Computed values

| formula | space group | case | experiment | method | remark | magnetic moment [μB/atom] |
|---|---|---|---|---|---|---|
| CsTiTeSe | Pmm2 | - | - | DFT (PBE) | - | 0.25 |
| Zr2FeB2 | P4/mbm | - | - | MS2 | - | 0.00 |
| FePtNi6 | Cmcm | +1.5% biaxial strain in the (010) plane | - | DFT (PBE) | - | 0.89 |
| MgCoO2 | Pmn21 | - | - | PBE+U | not the ground state | 0.75 |
| LaPrCl6 | P-6 | +2.4% isotropic strain within the (0001) plane | - | DFT (LDA) | - | 0.25 |
| NiPt | R-3m | -1% isotropic strain within the (0001) plane | unstrained Ni0.5Pt0.5 (alloy, Fm-3m): saturation moment per atom = 0.22 μB (average moment per atom) | DFT (PBE) | - | 0.48 |
| MnRuCo2Pb2 | P-3m1 | -0.75% axial strain in the [1-100] direction | - | DFT (PBE) | - | 0.93 |
| VNF | Cmmm | - | - | LDA+U | not the ground state | 0.33 |